DFT results

Cs2AcLaSeS3 (Pm, #6) by DFT (PBEsol) => volume 34 Å3/atom
InAl2NP2 (Cm, #8) by HISS => volume 18 Å3/atom
ScAlN2 (P4/nmm), at 3 GPa by r2SCAN meta-GGA => volume 10 Å3/atom
FeGa (Cmcm, #63) by DFT (PBEsol) (remark: not the ground state) => volume 12 Å3/atom [observed: FeGa (R-3m): volume = 13.33 Å³/atom (diffraction)]